First-principles data

Task: estimate the PET-OMat-S (machine-learned potential) result for Al4P3As (P-4m2).
Answer: lowest zone-centre optic mode frequency (negative when imaginary) 94.04 cm⁻¹, lattice thermal conductivity at 300 K, averaged over x, y and z 44.38 W m-1 K-1, phonon thermal conductivity κph in the plane normal to c at 300 K 50.72 W m-1 K-1, κL along the c axis at 300 K 31.71 W m-1 K-1 and isotopically pure lattice thermal conductivity κ_pure at 300 K, averaged over x, y and z 44.38 W m-1 K-1

Experiment gives unstrained AlP (zincblende, F-43m) a density of 2.424 g/cm³ (calculated from crystal structure).
Task: estimate the r2SCAN result for wurtzite AlP ((0001) plane strained biaxially by +2%).
Answer: lattice parameter a 3.939 Å, c-axis lattice parameter 6.289 Å, density 2.277 g/cc, average nearest-neighbour interatomic distance 2.382 Å, d_min(Al–first shell) 2.382 Å and longest Al bond length in the first coordination shell 2.399 Å

When Sc2MgSe4 (Fd-3m) is measured, the band gap is 2.3 eV (powder, optical absorption).
Q: What does GAM give for Sc2MgSe4 (I-42m)?
A: The theoretical smallest direct gap is 2.174 eV.

Task: estimate the PET-OMAD-S+D3(BJ) (machine-learned potential) result for Cd3Zn2SSe4 (Imm2) ((001)-plane biaxial strain: +1.5%, cell clamped out of plane).
Answer: strain energy Es 4.322 meV per atom and mean in-plane stress σ∥ (positive = tensile) 1.837 GPa

Task: estimate the SCAN+rVV10 result for Co2CuAgO4 (P-6m2) (remark: doubtful: it includes the strain energy of another functional's geometry).
Answer: heat of formation -1.23 eV atom⁻¹

Q: What does r²SCAN0 give for Al4PBiSb2 (P-4m2)?
A: The volume is 27.1 Å³/atom.

Q: What does Tersoff (force field) give for wurtzite GaN (P63mc) (+2.4% uniaxial strain along [11-20])?
A: The strain energy Es is 5.303 meV per atom and the uniaxial stress (tension positive) is 6.285 GPa.

Q: What does PET-OMat-S (machine-learned potential) give for TiMo3C2Ge2 (P3m1)?
A: The heat of formation is -0.34 eV atom⁻¹.

Q: What does optB88-vdW give for Ga2PbS2Se2 (Cccm)?
A: The volume is 26.2 Å³/atom.

Task: estimate the AM05 result for MgKCsSe2 (I-4m2).
Answer: strong-absorption edge at α = 10 × 10⁴ cm⁻¹ 2.718 eV, 589 nm reflectivity 18.36 %, optical constant n at 589 nm 2.492, Im(ñ) at 589 nm 0.125, optical constant n at 193 nm 1.374 and Im(ñ) at 193 nm 1.295

Q: What does AM05 give for ordered Hf0.5Zr0.5B2 (Pmmm)?
A: The electronic DOS in a window of about ±0.2 eV centered on the Fermi energy is 0.093 states/eV per atom.

Task: estimate the PBEsol result for Sn3TeSeI2 (Cm).
Answer: volume 34.6 Å³/atom

Experimentally, LiBeAs (P4/nmm) has a volume of 14.57 Å³/atom (diffraction).
Q: What does LDA give for LiBeAs (P4/nmm)?
A: The volume is 13.7 Å³/atom.

Experimentally, PtTe (R-3m) has a highest zone-centre phonon of 185.1 cm⁻¹ (film, Raman).
Task: estimate the rVV10 result for PtTe (R-3m) (remark: without LO-TO splitting).
Answer: highest optical phonon frequency at Γ 161 cm⁻¹

Q: What does PET-OMAD-S (machine-learned potential) give for TiAuAl (I4mm)?
A: The heat of formation is -0.45 eV atom⁻¹.

Task: estimate the PBEsol result for CuBC4N4 (P-43m) (-0.8% biaxial strain in the (001) plane).
Answer: theoretical smallest direct gap 3.432 eV